First-principles data

crystal; symmetry; system; theory; theoretical smallest direct gap [eV]; lab value
Cd4S3Te; Cm; -; HSE12s; 1.323; -
La4S3SeTe3; #5; fixed Y4Te3SeS3 cell; vdW-DF-cx; 1.169; -
Zn2Cd3SSe4; Imm2; -0.75% biaxial strain in the (001) plane; DFT-r2SCAN; 1.339; -
Ag2Ga3LiO6; #12; -; AM05; 1.296; -
Al3As4In2Sb; #160; -; DFT-r2SCAN; 0.770; -
MgP2; I4122; on the lattice of MgAs2; HLE17; 2.022; -
AgS2Sc; #115; -; BEEF-vdW; 2.400; -
FLaSe; #166; fixed LaSF cell; DFT-PBEsol; 2.617; unstrained FLaSe (P4/nmm): band gap = 2.3 eV (powder, diffuse reflectance)